Simulation summary

According to HSE06@PBE, ZnCdS2 [P3m1, #156] has a computed minimum direct energy gap of 2.443 eV.
In experiments on FeNi (alloy, Fm-3m), the ordered moment is 2.6 μB (for Fe, neutron diffuse scattering). According to PBEsol, FeNi [P2/m, #10] has a density of states within about 0.2 eV of the Fermi energy of 0.826 states/eV per atom, a spin polarization near the Fermi level of -52.65 % and a highest spin moment of any atom of 2.568 μ_B.
According to r²SCAN, Ge2SiN4 [Cc, #9] (-3% uniaxial strain along [010]) has a total (electronic + ionic) dielectric constant of 10.3.
At the PBEsol level, Hf5SiN8 [R-3m, #166] shows a CBM effective mass of 0.33 m_0.